DFT results

DFT (PBEsol) predicts that a (0001) slab of Fe2Co2Ge (about 12 Å thick (on the ordered crystal's own axes), with Ni for the outermost Fe) has a magnetic moment of 1.2 μB per atom.
HSE06 hybrid DFT gives a (100) slab of Pt8Al (about 8 Å thick ({110} on the underlying cubic axes), with Ni for the outermost Pt) a magnetic moment of 0.4 μB per atom.
r2SCAN meta-GGA predicts that a (001) film of Co3PtNi2 (about 10 Å thick, with Ru for the outermost Co) has a magnetic moment of 1.3 μB per atom.
HSE12s predicts that ZrTiI5Br in Cm (remark: doubtful: the k-mesh, or the interpolation on it, may be too coarse) has a magnetic moment of 0.2 μB per atom.
r2SCAN meta-GGA gives Mg2Co3CuO6 in Pm (remark: not the ground state) a magnetic moment of 0.8 μB per atom.
DFT (PBEsol) predicts that a (101) slab of Hf5MnSb2 in I4/mcm (7.3 Å film) has a magnetic moment of 0.0 μB per atom.
DFT (PBEsol) predicts that the (100) surface of VGeSb in P4/nmm (3.6 Å film) has a magnetic moment of 0.6 μB per atom.
r2SCAN meta-GGA predicts that a (110) slab of NiVO4 in C2/c (9.0 Å film) has a magnetic moment of 0.3 μB per atom.
HSE06 hybrid DFT gives a (10-10) slab of Ti2NiAl3 (about 9 Å thick (on the ordered crystal's own axes), with Pt for the outermost Al) (remark: doubtful) a magnetic moment of 0.4 μB per atom.
DFT-LDA gives a (010) slab of Hf2TiIrO8 (about 10 Å thick ({110} on the underlying tetragonal axes)) (remark: doubtful: the smearing may have much effect on the result) a magnetic moment of 0.0 μB per atom.
r2SCAN meta-GGA predicts that CrCo5 in C2/m has a magnetic moment of 1.4 μB per atom.
GAM gives MnCo5Ga2 in I4/mmm a magnetic moment of 1.3 μB per atom.
HSE06 hybrid DFT predicts that a (10-10) slab of BaV2CoO8 in P-3 (13.4 Å film) has a magnetic moment of 0.1 μB per atom.
HSE06 hybrid DFT predicts that the (110) surface of MnCo3Ga4 in P4/mmm (5.9 Å film) (remark: doubtful) has a magnetic moment of 1.1 μB per atom.
EV93 gives NpCu2Ge2 in I4/mmm a magnetic moment of 0.8 μB per atom.
r2SCAN meta-GGA predicts that TiInAl2N4 in Pm has a magnetic moment of 0.1 μB per atom.
LDA+U predicts that a two-dimensional (2D) nanosheet of CoSb2O3Br2 in P-1 (2 layers) (remark: not the ground state) has a magnetic moment of 0.4 μB per atom.
HSE06 hybrid DFT predicts that a (100) slab of RhPd3 in I4/mmm (3.9 Å film) has a magnetic moment of 0.7 μB per atom.
HSE06 hybrid DFT gives the (100) surface of Co3Pt4Ni2 in C2/m (7.8 Å film) a magnetic moment of 1.2 μB per atom.
SOGGA gives a (110) slab of Ti3Co2Cu in P4/mmm (4.2 Å film) a magnetic moment of 0.0 μB per atom.
r2SCAN+rVV10 gives Cu2Ru3O8 in C2/m a magnetic moment of 0.2 μB per atom.
r2SCAN+SOC predicts that RbTlLiMnH6 in P3m1 has a magnetic moment of 0.2 μB per atom.
r2SCAN+D3(BJ) gives lacunar spinel V4GaSe8 in F-43m a magnetic moment of 0.4 μB per atom. As measured, V4GaSe8 (rhombohedral distorted lacunar spinel, R3m) has a saturation moment per atom of 0.06538 μB (1.8 K, SQUID magnetometry).
DFT (PBEsol) predicts that a (110) slab of VWSn in I4/mmm (8.9 Å film) has a magnetic moment of 0.2 μB per atom.